First-principles data

trigonal TlZnInCl₆ (space group P312) / HSE06 / lowest zone-center optical phonon frequency (negative if imaginary) 34.92 cm-1
cubic TiIrBi (space group F-43m), pressurized to 2 GPa / r²SCAN / lowest zone-center optical phonon frequency (negative if imaginary) 167.4 cm-1
monoclinic AgSbS (space group C2/m) / PET-OMat-S (machine-learned potential) / lowest zone-center optical phonon frequency (negative if imaginary) 29.47 cm-1
trigonal Ca₂LaS₃ (space group P-3m1) / PET-OMat-S (machine-learned potential) / lowest zone-center optical phonon frequency (negative if imaginary) 101.1 cm-1
monoclinic GaB₃Sb₂As₂ (space group Cm) / PBEsol / lowest zone-center optical phonon frequency (negative if imaginary) 34.12 cm-1
tetragonal RbK₂H₂F (space group I4/mmm), +0.75% isotropic strain within the (001) plane / PBEsol / lowest zone-center optical phonon frequency (negative if imaginary) 61.55 cm-1 / one-third of the trace of the high-frequency dielectric tensor 2.588 / isotropically averaged refractive index n(λ → ∞) 1.609 / optical anisotropy Δn (ne − no) 0.002
H4PbNCl3 (space group R3) / PBEsol / lowest zone-center optical phonon frequency (negative if imaginary) 60.86 cm-1 / one-third of the trace of the high-frequency dielectric tensor 3.641 / isotropically averaged refractive index n(λ → ∞) 1.908 / optical anisotropy Δn (ne − no) 0.100
Lu2SiO5 (space group C2/c) / PBEsol / lowest zone-center optical phonon frequency (negative if imaginary) 80.39 cm-1
NbNi4Al5 (space group P4/mmm) / MACE-MPA-0 (machine-learned potential) / lowest zone-center optical phonon frequency (negative if imaginary) 86.35 cm-1
rhombohedral CaAgSeCl (space group R-3m), -1.5% isotropic strain within the (0001) plane / rVV10 / lowest zone-center optical phonon frequency (negative if imaginary) 50.78 cm-1
LaCo2Al (space group R-3m) / r²SCAN / lowest zone-center optical phonon frequency (negative if imaginary) 62.66 cm-1
tetragonal Mg₄LaZn (space group P4/mmm) / MACE-MPA-0 (machine-learned potential) / lowest zone-center optical phonon frequency (negative if imaginary) 66.72 cm-1
ScC3O6H3 (space group R3m), on the lattice of YC3O6H3 / r²SCAN / lowest zone-center optical phonon frequency (negative if imaginary) 138.2 cm-1 / one-third of the trace of the high-frequency dielectric tensor 3.219 / isotropically averaged refractive index n(λ → ∞) 1.794 / optical anisotropy Δn (ne − no) -0.114
Heusler ScCo₂Sn, -1.5% isotropic strain within the (001) plane / PBEsol / lowest zone-center optical phonon frequency (negative if imaginary) 185.4 cm-1
orthorhombic Fe₂CoSn₃ (space group Cmmm) / SevenNet-0 (machine-learned potential) / lowest zone-center optical phonon frequency (negative if imaginary) 53.88 cm-1
BaIn2 (space group Imma), +1.5% biaxial strain in the (001) plane, other dimensions held / r²SCAN / lowest zone-center optical phonon frequency (negative if imaginary) 58.98 cm-1
rutile SnO2 (space group P42/mnm) / r²SCAN / lowest zone-center optical phonon frequency (negative if imaginary) 119.1 cm-1 / κl,avg (300 K) 43.74 W m⁻¹ K⁻¹ / κ_lat ⊥ c at 300 K 36.64 W m⁻¹ K⁻¹ / lattice thermal conductivity in the c direction at 300 K 57.94 W m⁻¹ K⁻¹ / isotropic average of the lattice thermal conductivity tensor at 300 K in the absence of isotopic disorder 46.27 W m⁻¹ K⁻¹; vs experimental value: thermal conductivity = 0.295 W/(cm K), or 29.5 W/(m K) (ceramic, 338.2 K, 98 wt% SnO2, bulk density 6.5 g/cm3), thermal conductivity = 55 W/(m K) (rutile, in the basal plane), thermal conductivity = 98 W/(m K) (along c, 300 K)
LiC2S2 (space group C2/m) / PBEsol / lowest zone-center optical phonon frequency (negative if imaginary) 45.44 cm-1
Na2MoBr6 (space group R-3) / rVV10 / lowest zone-center optical phonon frequency (negative if imaginary) 31.72 cm-1
tetragonal RuPb₂ (space group I4/mcm), pressurized to 4.5 GPa / PBEsol / lowest zone-center optical phonon frequency (negative if imaginary) 57.01 cm-1
tetragonal Ti₂ZnPb (space group P4/mmm), lattice parameters set to Ti₂ZnGa values / PBEsol / lowest zone-center optical phonon frequency (negative if imaginary) 164.3 cm-1
rhombohedral NbBSe (space group R-3m), uniaxial strain ε = +1.5% along [1-100] / rVV10 / lowest zone-center optical phonon frequency (negative if imaginary) 96.30 cm-1
tetragonal MoPd₄ (space group I4/m), +1% isotropic strain within the (001) plane / r²SCAN / lowest zone-center optical phonon frequency (negative if imaginary) 139.4 cm-1
trigonal Sn₃SeS₅ (space group P3m1), +0.75% isotropic strain within the (0001) plane / PET-MAD-S 1.6+D3(BJ) (machine-learned potential) / lowest zone-center optical phonon frequency (negative if imaginary) 24.01 cm-1